We ran rVV10 on TlPN2 (Fd-3m) and found that its lowest optical phonon at the zone centre (negative if imaginary) is -211.6 cm⁻¹.
When Ga4Al2N4SbP (Cm) (-1.5% biaxial strain in the (100) plane) is calculated with HSE06 hybrid DFT, the volume is 14.2 Å³ per atom.
We ran DFT (PBEsol) on MgBe2ZnSe3S (Cm) and found that its bulk modulus is 69 GPa.
We ran PET-OMAD-S (machine-learned potential) on Hf2CSi (P63/mmc) (remark: without LO-TO splitting) and found that its top optical phonon is 588 cm⁻¹.
We ran vdW-DF-cx on Cu2La2Mg2Si3Ge (C2) (with the lattice vectors of Mg2La2Ag2Si3Ge) and found that its density of states within about 0.2 eV of the Fermi level is 0.470 states/eV per atom.
In the lab, NbNaO3 (R-3) shows a = 5.335, c = 15.611 Å (diffraction). In the lab, NbNaO3 (lueshite, Pbcm) shows a density of 4.44 g/cm³. When ilmenite-type NbNaO3 is calculated with r2SCAN meta-GGA, the density is 4.251 g/cm³, the mean distance to the nearest neighbour is 1.983 Å, the lattice constant a is 5.342 Å, the lattice constant c is 15.54 Å and the mean distance from Na to its 6 nearest neighbours is 2.401 Å.
When β-GaS (P63/mmc) (+2.25% shear strain between [1-100] and [11-20]) is calculated with r2SCAN+D3(BJ), the energy relative to the unstrained cell is 1.547 meV/atom and the shear stress is 1.027 GPa.
We ran DFT (PBEsol) on Ga2Zn3Se6 (R3) and found that its calculated band gap is 1.18 eV.
We ran revTPSS on ScZrRuZn (F-43m) and found that its energy of formation is -0.42 eV per atom.
We ran r2SCAN meta-GGA on PtTa (Pmma) (uniaxial strain ε = +1% along [001]) and found that its longest distance from Ta to its first shell of neighbours is 2.952 Å and its mean transverse strain is -0.267 %.
We ran r2SCAN meta-GGA on LaCaNaBr6 (P3) (remark: without LO-TO splitting) and found that its top optical phonon is 149 cm⁻¹.
When Li4Cs2Br5Cl (I-42m) (under an applied pressure of 1.5 GPa) is calculated with DFT-LDA, the lowest optical phonon at the zone centre (negative if imaginary) is 54.13 cm⁻¹.
When MgCd2Zn2Te5 (R3m) is calculated with DFT-LDA, the mean electron mass is 0.08 electron masses.
We ran DFT (PBEsol) on Ag2Ti2C (R-3m) and found that its resistivity at 300 K is 33.2 μΩ cm.
We ran DFT-LDA on YNiCu (P-6m2) and found that its volume is 16.4 Å³ per atom.
When Al2Rh3La (P6/mmm) is calculated with GAM, the lowest optical phonon at the zone centre (negative if imaginary) is 47.95 cm⁻¹.
When ZnCuY2As2O2 (P-4m2) (+0.8% isotropic strain within the (110) plane) is calculated with MACE-MPA-0 (machine-learned potential), the volume is 16.9 Å³ per atom.
We ran PET-MAD-S 1.6 (machine-learned potential) on CdCaSr (P4/nmm) (remark: without LO-TO splitting) and found that its top optical phonon is 203 cm⁻¹.
We ran HSE06 hybrid DFT on Zn2PbSeTe2 (P3m1) and found that its calculated band gap is 0.00 eV.
We ran DFT (PBEsol) on Rh2FeTa3 (P4/mmm) and found that its energy of formation is -0.35 eV per atom.
When Pt2Si (I4/mmm) (-2.4% biaxial strain in the (100) plane) is calculated with BLYP, the density of states within about 0.2 eV of the Fermi level is 0.279 states/eV per atom, the mean Fermi velocity is 9.789 10⁵ m/s, the energy relative to the unstrained cell is 9.711 meV/atom and the mean in-plane stress, positive in tension is -3.790 GPa.
When CaTlSeI (R3m) is calculated with r2SCAN+rVV10 (remark: without LO-TO splitting), the top optical phonon is 212 cm⁻¹.
When wurtzite CdO (under biaxial strain of +4.5% in the (10-10) plane, other dimensions fixed) is calculated with DFT (PBEsol), the lowest optical phonon at the zone centre (negative if imaginary) is 60.42 cm⁻¹.
When CoAlSi (P21/m) is calculated with HSE06 hybrid DFT, the elastic Debye temperature is 602.5 K.
When I2Br (C2) (uniaxial strain ε = +2% along [010]) is calculated with HSE12s+SOC, the calculated smallest direct gap is 2.121 eV.
When GaTi2 (P63/mmc) is measured, the volume is 16.15 Å³/atom (diffraction). We ran PET-OMAD-S (machine-learned potential) on GaTi2 (P63/mmc) and found that its volume is 15.5 Å³ per atom.
When Hf2GaO (R3m) (on the lattice of Ti2GaO) is calculated with r2SCAN meta-GGA (remark: without LO-TO splitting), the top optical phonon is 613 cm⁻¹.
We ran r2SCAN meta-GGA on Zr2N2Se (P63/mmc) (+1% isotropic strain within the (0001) plane) and found that its volume is 15.5 Å³ per atom.
We ran HSE06 hybrid DFT on ZnCaBaCs2Se4 (Cm) (under biaxial strain of +3% in the (010) plane, other dimensions fixed) and found that its calculated band gap is 2.52 eV.
When Al2In2NP3 (Amm2) (under biaxial strain of -4.5% in the (001) plane, other dimensions fixed) is calculated with GFN1-xTB (tight binding), the energy relative to the unstrained cell is 48.01 meV/atom and the mean in-plane stress, positive in tension is -8.807 GPa.
When InAlN2 (R-3m) (at 5 GPa) is calculated with SevenNet-0 (machine-learned potential), the volume is 10.4 Å³ per atom.
We ran evGW@r2SCAN on GaYO2Se (P4mm) and found that its calculated band gap is 3.32 eV.